First-principles data

Q: What does r2SCAN+SOC give for LaCu6Si2 (P4/mmm)?
A: The electronic DOS in a window of about ±0.4 eV centered on the Fermi energy is 0.349 states/eV per atom.

Q: What does hybrid DFT (HSE06) give for ScPd6PbGe (P-6)?
A: The electronic DOS in a window of about ±0.4 eV centered on the Fermi energy is 0.225 states/eV per atom, the G_VRH is 39.28 GPa, the Young's modulus E in the Hill approximation is 107.2 GPa, the highest Γ-point phonon frequency of the simulation cell is 245.6 1/cm, the enthalpy of mixing ΔH_mix from the P-62m end members ScPd6Ge2 and ScPd6Pb2 is 12.81 meV atom⁻¹ and the Hill-averaged Poisson ratio is 0.365.

Q: What does hybrid DFT (HSE06) give for a Mn-for-Cu substitution (MnCu) in IrCuAl6 (P4/mmm) (on 1 of 4 sublattice sites) (remark: doubtful)?
A: The net magnetic moment of the simulation cell (spin only) is 3.75 μB.

Q: What does DFT (r2SCAN) give for a neutral vacant Cu site (VCu) in Ir2CuAl4 (R-3m) (49-site supercell, all Δμ = 0 relative to the elemental phases)?
A: The defect formation energy is 0.68 eV.

Task: estimate the DFT (r2SCAN) result for substitutional Bi (BiNa) in bcc Na (on 1 of 32 sublattice sites).
Answer: lattice constant a 4.179 Å and average of the 8 shortest interatomic distances from the doping site 3.346 Å

When LiSb3O8 (P21/c) is measured, a = 5.602 Å (powder, X-ray diffraction, on the paper's own axes).
Task: estimate the DFT (r2SCAN) result for LiSb3O8 (P21/c).
Answer: lattice constant a 5.623 Å, b-axis lattice constant 4.725 Å and unit cell dimension c 10.29 Å

Task: estimate the EAM (force field) result for Fe4Pt3Pd2 (C2/m).
Answer: atomic volume 13.1 Å³ per atom

Task: estimate the DFT-PBEsol result for BaSr3Rh2H10 (Pmm2).
Answer: electron effective mass m* 0.61 m_e